First-principles data

According to r²SCAN, trigonal Pt4Si5V [P3m1, trigonal] (+2.4% biaxial strain in the (0001) plane) has a density of states N(E) averaged over approximately E_F ± 0.2 eV of 0.329 states/eV per atom, an elastic strain energy of 17.55 meV atom⁻¹ and a ⟨σ_∥⟩ (tension positive) of 7.122 GPa. According to r2SCAN50, orthorhombic Cd2SSe2Zn [Cmc21, orthorhombic] (-2.4% uniaxial strain along [100]) has a computed band gap of 4.42 eV. According to r²SCAN, rhombohedral InPSZn [R3m, rhombohedral] (remark: without LO-TO splitting) has a highest-frequency Γ mode without LO–TO splitting of 348 1/cm. At the GGA-PBEsol level, monoclinic Ag2Fe4Pt3 [C2/m, monoclinic] shows an E_f of 0.06 eV/atom. According to r²SCAN, monoclinic Cd2Cu4S2Se6SiSn [Cm, monoclinic] has a cell volume per atom of 22.6 Å³/atom. Experimentally, CaIn2O4 (orthorhombic, Pnma) has a band gap of 3.88 eV (powder, diffuse reflectance). According to LDA (VWN), cubic CaIn2O4 [Fd-3m, cubic] has a computed band gap of 2.00 eV. According to LDA, tetragonal MgPd2SrZn [I-4m2, tetragonal] has a cell volume per atom of 19.6 Å³/atom. According to HSE06+D3, monoclinic H3LiO2 [C2/m, monoclinic] (+0.75% biaxial strain in the (001) plane) has a computed minimum direct band gap of 7.022 eV, a direction-averaged hole mass m_h (harmonic mean) of 3.276 mₑ, an elastic strain energy of 0.020 meV atom⁻¹ and a ⟨σ_∥⟩ (tension positive) of 0.471 GPa. At the r²SCAN level, tetragonal AuNiSn [I4/mmm, tetragonal] shows a crystallographic density D_x of 11.97 g cm⁻³, a mean nearest-neighbour (NN) spacing of 2.678 Å, an a-axis lattice constant of 4.071 Å, a lattice parameter c of 12.53 Å and a Ni-site bond length averaged over the 12 nearest neighbours of 2.751 Å. At the r²SCAN level, cubic InMn4Zr [F-43m, cubic] (spins tetrahedral) (remark: doubtful) shows a cell volume per atom of 16.1 Å³/atom. At the HSE level, rhombohedral Al3GaP7Sc3 [R3m, rhombohedral] shows a cell volume per atom of 22.7 Å³/atom. At the HSE level, orthorhombic Bi2O6S [Cmce, orthorhombic] shows a reflectivity at 589 nm of 19.70 %, a n(589 nm) of 2.596, a k at 589 nm of 0.000, a n(193 nm) of 2.943 and a k at 193 nm of 1.187. At the PET-OMat-S (machine-learned potential) level, Sc2Rh4ZnPb [R-3m] shows an E_f of -0.69 eV/atom. At the r²SCAN level, VCo7 [P-6m2] (remark: doubtful) shows a bulk modulus K of 213 GPa. At the HSE level, Mg6SnSiNF [F-43m] shows a lowest optical-branch frequency at the BZ center (negative for an imaginary mode) of -62.99 1/cm. At the r²SCAN level, orthorhombic Ga3Mo2Si [Fdd2, orthorhombic] (on the lattice of V2Ga3Si) shows a mean nearest-neighbour (NN) spacing of 2.554 Å and a Mo-site bond length averaged over the 10 nearest neighbours of 2.599 Å.